When Hf₂VRu in P4/mmm is calculated with r²SCAN+SOC (remark: not the ground state), the magnetic moment per atom is 0.70 μ_B/atom.
When inverse trirutile Cr₂TeO₆ (spins ferromagnetic) is calculated with PBEsol+U, the magnetic moment per atom is 0.67 μ_B/atom.
We ran HSE06 hybrid DFT on Ni₅Cu in P6̄m2 (-0.75% biaxial strain in the (0001) plane) and found that its magnetic moment per atom is 0.72 μ_B/atom.
We ran HSE06 hybrid DFT on MnN₂Se₂ in P3̄m1 and found that its magnetic moment per atom is 0.61 μ_B/atom.
When Co₇Ni₂ in P3̄1m is calculated with r²SCAN+rVV10, the magnetic moment per atom is 1.57 μ_B/atom.
When GdCoGa2 in Cmmm is calculated with r2SCAN meta-GGA, the magnetic moment per atom is 1.75 μ_B/atom.
We ran r²SCAN+rVV10 on CuFeBr₂I₂ in P1 (-2% biaxial strain in the (010) plane) and found that its magnetic moment per atom is 0.00 μ_B/atom.
When Ni2Cu4Al in R3m (-0.8% biaxial strain in the (0001) plane) is calculated with r2SCAN meta-GGA, the magnetic moment per atom is 0.08 μ_B/atom.
We ran HSE06 hybrid DFT on C₁₄H₂₆NiO₆ in P1̄ and found that its magnetic moment per atom is 0.04 μ_B/atom.
We ran DFT (PBEsol) on V₃As₂ in P4/m (-3% biaxial strain in the (110) plane) and found that its magnetic moment per atom is 0.12 μ_B/atom.
We ran DFT (PBEsol) on Ti₄CoAg₈Al₃ in P4/mmm (at 8 GPa) (remark: doubtful) and found that its magnetic moment per atom is 0.02 μ_B/atom.
When Y₂FeC in Immm (spins alternating (001) planes) is calculated with DFT (PBEsol), the magnetic moment per atom is 0.00 μ_B/atom.
When Ca₄Hf₃RuO₁₂ in P4/mmm is calculated with DFT (PBEsol), the magnetic moment per atom is 0.09 μ_B/atom.
We ran HSE06 hybrid DFT on Y₂Mo₂O₇ in Fd3̄m (+1% biaxial strain in the (001) plane) and found that its magnetic moment per atom is 0.36 μ_B/atom.
We ran DFT-LDA on MnPd in P4/mmm (+3% biaxial strain in the (001) plane) (remark: not the ground state) and found that its magnetic moment per atom is 2.12 μ_B/atom.
We ran DFT-LDA on HfCrPt₆ in P4/mmm and found that its magnetic moment per atom is 0.36 μ_B/atom.
When MnAu6Li in C2/m is calculated with r2SCAN meta-GGA, the magnetic moment per atom is 0.57 μ_B/atom.
We ran r²SCAN+rVV10 on V₂SSe₃ in Pmn2₁ (+3% biaxial strain in the (001) plane) and found that its magnetic moment per atom is 0.37 μ_B/atom.
We ran DFT (PBEsol) on HgCr2O4 in I41/amd (-3% biaxial strain in the (100) plane) and found that its magnetic moment per atom is 0.00 μ_B/atom.
When KRuO₃ in P2₁/c (+0.5% biaxial strain in the (001) plane) is calculated with r2SCAN meta-GGA, the magnetic moment per atom is 0.20 μ_B/atom.
We ran DFT (PBEsol) on ScCoF₆ in R3̄ and found that its magnetic moment per atom is 0.50 μ_B/atom.
When USbTe in P4/nmm is calculated with LDA (VWN), the magnetic moment per atom is 0.84 μ_B/atom. Experimentally, it has a saturation moment per atom of 0.6433 μB (2 K, vibrating-sample magnetometry).
We ran r²SCAN+D3(BJ) on HfTiVS₆ in P3m1 and found that its magnetic moment per atom is 0.11 μ_B/atom.
We ran BEEF-vdW on Sn₂NiF₆ in P3̄ (spins ferromagnetic) and found that its magnetic moment per atom is 0.22 μ_B/atom.